Simulation summary

According to GW (G₀W₀@PBE), K3Sb (P63/mmc) has a theoretical Eg^dir of 0.832 eV. Measurements on K3Sb (P63/mmc) find a band gap of 1.1 eV (hexagonal, n-type photocathode).
At the r2SCAN meta-GGA level, β-InSe (P63/mmc) shows a theoretical Eg^dir of 0.784 eV. As measured, it has a band gap of 1.34 eV (as the energy of the lowest free exciton, at 17 K, by optical absorption, on a single crystal).
At the PBE0@PBE level, a two-dimensional crystal of ordered GaTe0.25Se0.25S0.5 shows a theoretical Eg^dir of 2.885 eV.
At the PBE0@PBE level, HfZrO4 (P-4m2) (+1.6% biaxial strain in the (110) plane) shows a theoretical Eg^dir of 6.993 eV.